We ran EAM (force field) on Zr2Ni7 (C2/m) and found that its volume is 12.4 Å³ per atom. When Zr2Ni7 (C2/m) is measured, the volume is 12.76 Å³/atom (diffraction).
We ran SevenNet-0+D3(BJ) (machine-learned potential) on Cd5OTe4 (I-4m2) ([001] axis strained uniaxially by -1.2%) (remark: doubtful: it relaxed to a cell whose proportions differ from the given one's by over 8%) and found that its volume is 30.0 Å³ per atom.
When SrZn2F6 (C2/m) is calculated with DFT (PBEsol), the volume is 14.6 Å³ per atom.
We ran DFT (PBEsol) on MgCu2SiS2TeSe (Cc) and found that its volume is 21.4 Å³ per atom.
When Rb2Au6SnSi (R3m) is calculated with PET-OMat-S (machine-learned potential), the volume is 26.4 Å³ per atom.
We ran hybrid DFT (HSE06) on Hf3Fe4Sn (R-3m) and found that its volume is 15.0 Å³ per atom.
When SrAu2Ga2 (P4/nmm) is calculated with DFT (PBEsol), the volume is 20.9 Å³ per atom.
We ran DFT (PBEsol) on Ag2CdSiSTe3 (P1) (P1-ordered, unlike-pair fraction 50%) and found that its volume is 28.0 Å³ per atom.
When BaCaZn2Sn2 (Imm2) (P = 2 GPa) is calculated with PET-MAD-S 1.6 (machine-learned potential), the volume is 27.4 Å³ per atom.
When GeH2ClI (Pna21) (at 8 GPa) is calculated with rVV10, the volume is 17.1 Å³ per atom.
We ran MACE-MPA-0 (machine-learned potential) on LiGaSe2 (I-42d) and found that its volume is 24.2 Å³ per atom. Measurements on LiGaSe2 (Pna21) find a volume of 22.98 Å³/atom (diffraction).
When CBr3F (Pnma) (P = 6 GPa) is calculated with HSE06+D3, the volume is 20.3 Å³ per atom.
We ran DFT (r2SCAN) on Au2AgSn (P4/mmm) and found that its volume is 19.3 Å³ per atom.
We ran hybrid DFT (HSE06) on K5CuSb2 (R-3m) and found that its volume is 36.3 Å³ per atom.
When WS2 (P-6m2) (-0.75% biaxial strain parallel to (0001)) is calculated with GFN1-xTB (tight binding) (remark: doubtful: it relaxed to a cell whose proportions differ from the given one's by over 8%), the volume is 17.3 Å³ per atom. When unstrained WS2 (R3m) is measured, the volume is 17.74 Å³/atom (diffraction).
We ran r²SCAN-L on SrMg2V2O8 (R3m) and found that its volume is 12.5 Å³ per atom.
When TiCoPtAl (Pmma) (+0.75% uniaxial strain along [010]) is calculated with DFT (r2SCAN), the volume is 13.8 Å³ per atom.
We ran DFT (LDA) on BaIrIn2 (Cmcm) (P = 2 GPa) and found that its volume is 23.5 Å³ per atom. Experimentally, BaIrIn2 (Cmcm) at ambient pressure has a volume of 25.71 Å³/atom (diffraction).
We ran MACE-MPA-0 (machine-learned potential) on Na2InGaTe4 (Amm2) and found that its volume is 37.3 Å³ per atom.
When TiNiAl6 (C2/m) (C2/m-ordered, unlike-pair fraction 50%) is calculated with MACE-MPA-0 (machine-learned potential) (remark: doubtful: it relaxed to a cell whose proportions differ from the given one's by over 8%), the volume is 14.9 Å³ per atom.
When Sr3Ag4Si2 (C2/m) is calculated with DFT (PBEsol), the volume is 24.9 Å³ per atom.
We ran DFT (PBEsol) on TaNbPd6 (P21/m) (at 4 GPa) and found that its volume is 14.7 Å³ per atom.
We ran PET-OMat-S (machine-learned potential) on IrO2 (Pa-3) (-3% biaxial strain parallel to (001)) and found that its volume is 9.7 Å³ per atom. As measured, unstrained IrO2 (P42/mnm) has a volume of 10.68 Å³/atom (diffraction).
We ran r²SCAN+rVV10 on BiS2 (C2/m) and found that its volume is 26.7 Å³ per atom.